DFT results

PET-OMat-S (machine-learned potential) run on A15 trivanadium silicide (space group Pm3̄n) (remark: without LO-TO splitting) finished: highest zone-center phonon frequency = 337 cm-1
DFT-PBEsol run on rock-salt sodium iodide, (001) in-plane biaxial strain of +2.4% finished: volume = 33.9 Å³/atom; vs observed: unstrained NaI (Fm-3m): volume = 33.90 Å³/atom (diffraction)
MACE-MPA-0+D3(BJ) (machine-learned potential) run on GaInO₃ (space group Cm) finished: volume = 12.4 Å³/atom; vs observed: GaInO3 (P63/mmc): volume = 11.42 Å³/atom (diffraction)
DFT-PBEsol run on ilmenite zinc metastannate finished: calculated band gap = 1.44 eV; vs observed: band gap = 3.7 eV (powder, optical absorption)
DFT-PBE run on O₂PtS₂Sr₂ (space group Imm2), uniaxial strain ε = +0.5% along [001] (remark: doubtful) finished: density of states within about 0.2 eV of the Fermi level = 0.123 states/eV per atom
PBE0@PBE run on Br₅ClCs₂Pb₂ (space group Fmm2), (010) in-plane biaxial strain of -0.8% finished: calculated smallest direct gap = 2.981 eV
DFT-PBEsol run on alpha-cristobalite silicon dioxide, (001) in-plane biaxial strain of +1.5% finished: energy relative to the unstrained cell = 0.543 meV/atom, mean in-plane stress, positive in tension = 0.745 GPa
DFT-PBEsol run on Ge₃N₈Si₃ (space group P6̄), uniaxial ε_[0001] = +3%, ε⊥ = 0 finished: mean electron effective mass = 0.35 m_e
DFT (LDA) run on BiC₂Ta (space group R3m) (remark: doubtful) finished: hole mass (harmonic mean over directions) = 0.695 m_e
DFT (r2SCAN) run on Cd₅S₂SeTe₂ (space group R3m) finished: lattice constant a = 4.381 Å, lattice constant c = 53.83 Å, density = 5.346 g/cm³, mean distance to the nearest neighbour = 2.626 Å, shortest distance from Cd to its first shell of neighbours = 2.537 Å, longest distance from Cd to its first shell of neighbours = 2.834 Å
DFT-PBEsol run on AlInO₃ (space group R32), uniaxial strain ε = +0.75% along [0001] finished: volume = 10.6 Å³/atom
DFT-PBEsol run on HfO₆Sc₂Sr (space group Imm2), under 4 GPa finished: hole mass (harmonic mean over directions) = 1.141 m_e
HSE06@PBE run on O₈Si₃Sn (space group C2/m), (010) in-plane biaxial strain of -2% finished: calculated band gap = 5.62 eV
DFT-PBE run on Sn7Si5 (space group P3m1), -3% biaxial strain in the (0001) plane finished: density of states within about 0.4 eV of the Fermi level = 0.173 states/eV per atom, mean in-plane stress, positive in tension = -3.067 GPa
DFT-PBEsol run on As₂EuPd₄Zr (space group R3̄m), under 2 GPa finished: net magnetic moment = 0.85 μB/atom
DFT (LDA) run on MnPSe3 (space group R-3) finished: largest spin moment on one atom = 3.744 μB; vs observed: ordered moment = 4.666 μB (layered rhombohedral, powder, for Mn, 15 K, neutron magnetic PDF)